First-principles data

1. LiFeI4 in P2/m, nonmagnetic calculation: r2SCAN+rVV10 average DOS within approximately ±0.4 eV of the Fermi level 1.187 states/eV per atom, total energy with respect to the ferromagnetically initialised solution 1296 meV per Fe atom
2. β-MnO2 in P42/mnm, +1.5% biaxial strain in the (001) plane: LDA average DOS within approximately ±0.2 eV of the Fermi level 0.269 states/eV per atom, maximum local spin moment 2.611 Bohr magnetons [experiment: unstrained MnO2 (P42/mnm): ordered moment 2.34 μB (for Mn)]
3. MnCr2GeS6 in R3, R3 atomic arrangement with 25% mixed pairs: GGA-PBEsol net magnetic moment μ 0.70 μB/atom
4. B4 MgSe, -1.5% strain applied along the [11-20] axis: TASK direction-averaged hole mass m_h (harmonic mean) 0.768 m_e